Calculations on Al2AsCaGa (P3m1, trigonal) (uniaxial strain ε = -3% along [0001]) with GGA-PBE yield an a-axis lattice constant of 4.260 Å, a c lattice constant of 7.023 Å, a ρ of 3.591 g/cc, a mean nearest-neighbor separation of 2.645 Å, a min. Ca–1NN distance of 2.994 Å and a longest center-to-vertex distance in the Ca coordination polyhedron of 3.074 Å.

Calculations on FeO5SrY2 (P4/mbm, tetragonal) with PBE+U yield an a-axis lattice constant of 6.500 Å and a c lattice constant of 5.811 Å.

Experimentally, LiAsF6 (R-3) has a = 5.016, c = 13.028 Å (powder XRD). Calculations on LiAsF6 (R-3) with GGA-PBE (remark: doubtful) yield an a-axis lattice constant of 5.167 Å.

Calculations on BaLuNi2O5 (P4/mmm) with PBE+U yield an a-axis lattice constant of 3.857 Å and a c lattice constant of 7.575 Å.

With r²SCAN, we obtain for Mo4N6WZr (P3m1, trigonal) (uniaxial strain ε = -3% along [1-100]) an a-axis lattice constant of 2.827 Å, a c lattice constant of 17.36 Å, a ρ of 10.07 g/cc, a mean nearest-neighbor separation of 2.162 Å, a min. N–1NN distance of 2.135 Å and a longest center-to-vertex distance in the N coordination polyhedron of 2.299 Å.

With GGA-PBE, we obtain for Co2RuSi6 (P-3m1, trigonal) (at a pressure of 10 GPa) an a-axis lattice constant of 3.737 Å, a c lattice constant of 9.596 Å, a ρ of 5.545 g/cc, a mean nearest-neighbor separation of 2.269 Å, a min. Si–1NN distance of 2.218 Å and a longest center-to-vertex distance in the Si coordination polyhedron of 2.648 Å.

With r²SCAN, we obtain for GeO8Si2Sn (P3, trigonal) an a-axis lattice constant of 5.192 Å, a c lattice constant of 9.152 Å, a ρ of 2.918 g/cc and a mean nearest-neighbor separation of 1.648 Å.

When WO3 (monoclinic, P21/c) is measured, a = 7.297, b = 7.528, c = 7.68 Å (powder, P21/n setting, XRD Rietveld refinement, on the paper's own axes). When unstrained WO3 (P21/c) is measured, the density is 7.16 g/cm³ (crystalline, approximate). Calculations on monoclinic WO3 (P21/c) (+1% uniaxial strain along [010]) with GGA-PBEsol yield an a-axis lattice constant of 7.528 Å, a b-axis lattice constant of 7.573 Å, a c lattice constant of 7.690 Å, a ρ of 7.025 g/cc, a mean nearest-neighbor separation of 1.810 Å and a min. W–1NN distance of 1.798 Å.

With r2SCAN+D3(BJ), we obtain for B2InN2P (P3m1, trigonal) an a-axis lattice constant of 2.658 Å, a c lattice constant of 9.937 Å, a ρ of 5.338 g/cc and a mean nearest-neighbor separation of 1.787 Å.

Calculations on Cr5Fe6AlO16 (Cm) with PBE+U yield an a-axis lattice constant of 10.36 Å, a b-axis lattice constant of 6.051 Å, a c lattice constant of 10.44 Å and a conventional unit cell angle β of 109.3 degrees.

With DFT-LDA, we obtain for MgZn4S5 (R3m) an a-axis lattice constant of 3.786 Å, a c lattice constant of 46.57 Å, a ρ of 3.844 g/cc, a mean nearest-neighbor separation of 2.305 Å, a min. Mg–1NN distance of 2.369 Å and a longest center-to-vertex distance in the Mg coordination polyhedron of 2.428 Å.

Calculations on K7Mn2O6Rb (C2/m, monoclinic) with PBE+U yield an a-axis lattice constant of 12.37 Å, a b-axis lattice constant of 5.009 Å, a c lattice constant of 12.06 Å and a conventional unit cell angle β of 93.40 degrees.

Calculations on ordered Sc0.25Al0.75N (P3m1, trigonal) (at a pressure of 8 GPa) with GGA-PBEsol yield an a-axis lattice constant of 3.159 Å, a c lattice constant of 10.09 Å, a ρ of 3.463 g/cc, a mean nearest-neighbor separation of 1.892 Å, a min. Al–1NN distance of 1.864 Å and a longest center-to-vertex distance in the Al coordination polyhedron of 1.903 Å.

Calculations on Ga2InO6Sc (R3, rhombohedral) with GGA-PBEsol yield an a-axis lattice constant of 5.221 Å, a c lattice constant of 13.79 Å, a ρ of 6.051 g/cc, a mean nearest-neighbor separation of 1.970 Å, a min. Sc–1NN distance of 2.065 Å and a longest center-to-vertex distance in the Sc coordination polyhedron of 2.171 Å.

With GGA-PBE, we obtain for GaIn2O6Sc (R3, rhombohedral) (biaxially strained by -2% in the (0001) plane) an a-axis lattice constant of 5.298 Å, a c lattice constant of 14.65 Å, a ρ of 6.157 g/cc, a mean nearest-neighbor separation of 2.052 Å, a min. In–1NN distance of 2.108 Å and a longest center-to-vertex distance in the In coordination polyhedron of 2.307 Å.

Calculations on ordered Ta0.6Nb0.4N (Amm2, orthorhombic) with r²SCAN yield an a-axis lattice constant of 2.881 Å, a b-axis lattice constant of 2.943 Å, a c lattice constant of 25.50 Å, a ρ of 12.27 g/cc and a mean nearest-neighbor separation of 2.218 Å.